DFT results

Q: What does PBE+D3(BJ) give for a nanosheet of Sb₂Se₃ (Pnma) (3 monolayers)?
A: The theoretical band gap is 0.74 eV.
When bulk Sb2Se3 (Pnma) is measured, the band gap is 1.18 eV (298 K).

Q: What does PBE+D3(BJ) give for ZrYCl₂ (R3m)?
A: The lattice constant a is 3.533 Å, the lattice constant c is 27.31 Å, the density is 4.237 g/cm³, the mean distance to the nearest neighbour is 2.687 Å and the mean spacing of the layers is 9.103 Å.

Q: What does PBE give for the (112̄0) face of GaScMgO₄ (R3m) (film thickness 8.2 Å)?
A: The ionization energy is 5.73 eV.

Q: What does PBEsol give for Cu2O (Pn-3m)?
A: The volume is 12.6 Å³/atom.
Experiment gives it a volume of 12.96 Å³/atom (diffraction).